Calculated properties

A neutral S monovacancy (next to 3 Cd and 1 Zn) in CdZn₂S₃ (P3m1) (24-atom cell) was studied in PBE0@PBE, where its calculated widest DOS gap near the Fermi level E_F equals 3.051 eV and its calculated gap between the highest occupied and lowest unoccupied levels equals 3.051 eV. Fe-site Co in BaFe₂S₄ (P6₃) (1 in 8) was studied in HSE03, where its calculated widest DOS gap near the Fermi level E_F equals 1.328 eV, its calculated gap between the highest occupied and lowest unoccupied levels equals 1.328 eV, its net spin magnetic moment per cell equals 1 μ_B and its largest local spin magnetic moment μ_spin equals 3.498 μ_B. Within PBEsol, a free-standing 2D crystal of W₃S₄Se₂ is found to have a calculated widest DOS gap near the Fermi level E_F of 1.728 eV and a calculated gap between the highest occupied and lowest unoccupied levels of 1.728 eV. Zn-site Cd (site 1 of 2) in 4H-zinc sulfide (1 in 16) was studied in WC, where its calculated widest DOS gap near the Fermi level E_F equals 1.962 eV and its calculated gap between the highest occupied and lowest unoccupied levels equals 1.962 eV. Experimentally, undoped ZnS (4H, P63mc) has a band gap of 3.85 eV. Within B3LYP, O-site N (next to 1 W) in WMoO₆ (P4mm) (16.7% N) is found to have a calculated widest DOS gap near the Fermi level E_F of 0.278 eV, a calculated gap between the highest occupied and lowest unoccupied levels of 0.000 eV, a net spin magnetic moment per cell of 1 μ_B and a largest local spin magnetic moment μ_spin of 0.522 μ_B. A neutral C monovacancy (site 1 of 2) in 4H-silicon carbide (P6₃mc) (32-atom cell) was studied in HSE06@PBE, where its calculated widest DOS gap near the Fermi level E_F equals 1.428 eV and its calculated gap between the highest occupied and lowest unoccupied levels equals 0.347 eV. Experiment gives undoped SiC (4H, P63mc) a band gap of 3.2 eV (indirect). Within HSE06@PBE, a neutral Al antisite on the Ga site (site 1 of 3) in Ga₃AlN₄ (Pm) (32-atom cell) is found to have a calculated widest DOS gap near the Fermi level E_F of 3.825 eV and a calculated gap between the highest occupied and lowest unoccupied levels of 3.825 eV. Experiment gives Al0.25Ga0.75N (alloy) an optical gap of 4.2 eV (film, nanostructure, 10 K, approximate absorption edge, waveguide layer in GaN quantum dot heterostructure, photoluminescence excitation). sodium orthoantimonate (P2/c) was studied in PBE+D3, where its calculated widest DOS gap near the Fermi level E_F equals 2.499 eV and its calculated gap between the highest occupied and lowest unoccupied levels equals 2.499 eV. Cs₂LiCl₃ (P2₁/m) was studied in TASK, where its calculated widest DOS gap near the Fermi level E_F equals 8.016 eV and its calculated gap between the highest occupied and lowest unoccupied levels equals 8.016 eV. ScAlN2 (R-3m) (under +2% of biaxial strain in the (0001) plane ({111} on the underlying cubic axes)) was studied in HSE06, where its calculated widest DOS gap near the Fermi level E_F equals 1.538 eV and its calculated gap between the highest occupied and lowest unoccupied levels equals 1.538 eV. A neutral O monovacancy (next to 2 Hf) in HZO (P4̄m2) (24-atom cell) was studied in HSE06@PBE, where its calculated widest DOS gap near the Fermi level E_F equals 3.679 eV and its calculated gap between the highest occupied and lowest unoccupied levels equals 2.174 eV. Bi-site Cd in BiSbSe₃ (R3m) (under -0.5% of biaxial strain in the (0001) plane, 25% Cd) was studied in PBE+rVV10L, where its calculated widest DOS gap near the Fermi level E_F equals 0.314 eV and its calculated gap between the highest occupied and lowest unoccupied levels equals 0.000 eV. Within mBJ, a neutral B monovacancy in boron arsenide (I4̄m2) (under -0.8% of biaxial strain in the (001) plane, 32-atom cell) (remark: doubtful: the moment doesn't fit the electron count, so bands are partly filled on this k-mesh) is found to have a calculated widest DOS gap near the Fermi level E_F of 0.831 eV and a calculated gap between the highest occupied and lowest unoccupied levels of 0.000 eV. In experiments on undoped BAs (cubic (zinc blende), F-43m), the band gap is 1.82 eV (single crystal, 300 K, UV-visible absorption). Within HSE06@PBE, Hf₂Pt₂S₇Se (P1) is found to have a calculated widest DOS gap near the Fermi level E_F of 1.188 eV and a calculated gap between the highest occupied and lowest unoccupied levels of 1.188 eV. Within optB88-vdW, Y₁₅TiN₁₆ (Fmm2) is found to have a calculated widest DOS gap near the Fermi level E_F of 0.358 eV and a calculated gap between the highest occupied and lowest unoccupied levels of 0.000 eV. Y₂CoAgSb₂ (R3m) was studied in PBE, where its calculated widest DOS gap near the Fermi level E_F equals 0.461 eV and its calculated gap between the highest occupied and lowest unoccupied levels equals 0.461 eV. A neutral Mg-on-Si antisite in Mg2SnSiN4 (I-4) (32-atom cell) was studied in PBEsol, where its calculated widest DOS gap near the Fermi level E_F equals 1.948 eV and its calculated gap between the highest occupied and lowest unoccupied levels equals 0.000 eV. A neutral O monovacancy (next to 2 Zr) in PZT 50/50 (Pm) (30-atom cell) was studied in PBEsol, where its calculated widest DOS gap near the Fermi level E_F equals 1.347 eV and its calculated gap between the highest occupied and lowest unoccupied levels equals 0.656 eV. A neutral Se monovacancy (site 1 of 3) in γ-indium(III) selenide (P6₁) (30-atom cell) was studied in PBE0@PBE, where its calculated widest DOS gap near the Fermi level E_F equals 2.384 eV and its calculated gap between the highest occupied and lowest unoccupied levels equals 2.384 eV. When undoped In2Se3 (γ, P61) is measured, the band gap is 1.81 eV. Within HSE06, In substituting for Zr in HfZrS4 (P21/m) (1 in 4) is found to have a calculated widest DOS gap near the Fermi level E_F of 1.323 eV and a calculated gap between the highest occupied and lowest unoccupied levels of 0.000 eV. Ga₂PAs (F4̄3m) was studied in PBE, where its calculated widest DOS gap near the Fermi level E_F equals 0.991 eV and its calculated gap between the highest occupied and lowest unoccupied levels equals 0.991 eV. When GaP0.5As0.5 (alloy, F-43m) is measured, the band gap is 2.05 eV. Within HSE06@PBE, a neutral O vacancy (5-fold site) in K3TaO8 (I-42m) (24-atom cell) is found to have a calculated widest DOS gap near the Fermi level E_F of 5.459 eV and a calculated gap between the highest occupied and lowest unoccupied levels of 5.459 eV. Within PBE, a neutral N monovacancy (site 7 of 8) in Si₅GeN₈ (Pm) (42-atom cell) (remark: doubtful: the moment doesn't fit the electron count, so bands are partly filled on this k-mesh) is found to have a calculated widest DOS gap near the Fermi level E_F of 1.347 eV and a calculated gap between the highest occupied and lowest unoccupied levels of 0.000 eV. Within HSE06@PBE, a neutral As antisite on the Ga site (site 2 of 5) in Ga₅Al₃As₈ (P3m1) (48-atom cell) (remark: doubtful) is found to have a calculated widest DOS gap near the Fermi level E_F of 0.683 eV.